First-principles data

ordered TaTe0.5Se1.5 (P3m1); optB86b-vdW; net magnetization: 0.00 μ_B/atom
TaFeAs (Pnma); GGA-PBE; net magnetization: 0.00 μ_B/atom
BaPb2MgF8 (P4mm); HSE; net magnetization: 0.00 μ_B/atom
Ti2AgAu (Pmm2), no spin; r²SCAN; calculated energy band gap: 0.00 eV
2H-WSe2; r2SCAN+D4; volume per atom: 22.6 Å^3/atom; vs experimental value: volume = 20.15 Å³/atom (diffraction)
Zn2GeSe4 (I-42m); HSE; calculated energy band gap: 2.55 eV
LaZnGa (P63mc); GGA-PBE; net magnetization: 0.00 μ_B/atom
CuCN (Cmc21), spin-restricted; r²SCAN; volumetric mass density: 3.93 g/cm^3; E_coh: 5.01 eV atom⁻¹; vs experimental value: CuCN (phase not stated): density = 2.9 g/cm³ (given as specific gravity)